According to DFT-HSE06, CoCu3 (Pm-3m) has an average volume per atom of 12.2 Å³ per atom. Experiment gives CoSe2 (Pa-3) a volume of 16.76 Å³/atom (diffraction). According to r²SCAN+rVV10, CoSe2 (C2/m) has an average volume per atom of 16.9 Å³ per atom. At the DFT-PBEsol level, NbW5Mo (Fmm2) (+2% biaxial strain in the (010) plane) shows an average volume per atom of 16.2 Å³ per atom. According to r²SCAN+D3(BJ), ZnGa2HfO6 (P-6m2) has an average volume per atom of 11.5 Å³ per atom. According to SOGGA11, MgZrTe2 (P6_3/mmc) has an average volume per atom of 25.3 Å³ per atom. At the DFT-PBEsol level, Ir2Rh3Ag (P3m1) (+0.75% [0001] uniaxial strain) shows an average volume per atom of 14.3 Å³ per atom. At the DFT-r2SCAN level, Ta3Ni4 (I4/mmm) shows an average volume per atom of 13.7 Å³ per atom. At the DFT-PBEsol level, Ni3Ir2Co5 (P3m1) shows an average volume per atom of 11.4 Å³ per atom. At the PET-MAD-S 1.6 (machine-learned potential) level, GeSb3 (R-3m) shows an average volume per atom of 29.7 Å³ per atom. At the PET-OMat-S (machine-learned potential) level, Sc2HfZr2Co2 (P1) (-1% uniaxial strain along [100]) shows an average volume per atom of 19.4 Å³ per atom. At the DFT-r2SCAN level, Mo2TaNbAs6 (Cm) (P = 3 GPa) shows an average volume per atom of 18.0 Å³ per atom. According to DFT-PBEsol, Ba2AgAuIn (Imm2) (+2.4% [010] uniaxial strain) has an average volume per atom of 29.9 Å³ per atom.